DFT results

Crystal & Symmetry & Case & Method & Remark & Result & experimental value \\
\hline
W2TiTe6 & P-6m2, No. 187 & - & optB88-vdW & - & density of states within about 0.2 eV of the Fermi level 0.216 states/eV per atom & - \\
Ba2CoB2O6 & R-3m, No. 166 & +3.6% biaxial strain in the (0001) plane, other dimensions held & optB88-vdW & - & net moment 0.27 μB per atom & - \\
CuAlOSe & P4/nmm, No. 129 & at 1 GPa & HSE03 & - & density of states within about 0.2 eV of the Fermi level 0.136 states/eV per atom & - \\
KCoC4O4 & I-4, No. 82 & - & r2SCAN & - & hole mass (harmonic mean over directions) 4.023 m_e & - \\
Zr2TiS4Se2 & P3m1 & - & rev-vdW-DF2 & - & energy of formation -1.48 eV per atom & - \\
NaMnO2 & P-1, No. 2 & - & HSE06 & - & largest spin moment on one atom 3.256 μB & ordered moment 2.92 μB (for Mn, neutron powder diffraction) \\
Rb3CrH6 & Fm-3m, No. 225 & - & LDA & - & Poisson's ratio (Hill average) 0.248; longitudinal speed of sound in a polycrystal 3.975 km/s; transverse speed of sound in a polycrystal 2.301 km/s; elastic Debye temperature 303.4 K & - \\
RbSeO2F & P21/m, No. 11 & - & SOGGA11 & doubtful & mean electron mass 1.38 electron masses & - \\
Y6FeBi2 & P-62m, No. 189 & on the lattice of Y6FeSb2 & PBEsol & - & calculated band gap 0.00 eV & - \\
TaCo2Al & Fm-3m & +1% biaxial strain in the (110) plane & r2SCAN & - & net moment 0.50 μB per atom & unstrained TaCo2Al (Fm-3m): saturation moment per atom 0.375 μB \\
HfFeNi6 & P4/mmm, No. 123 & +2% uniaxial strain along [001] & CHGNet 0.3.0 (machine-learned potential) & - & volume 11.9 Å³ per atom & - \\
C32H22CuN8O4S4 & P1, No. 1 & - & PBEsol+D3(BJ) & doubtful: the gap is so narrow that the bands may be inverted & hole mass (harmonic mean over directions) 3.334 m_e & - \\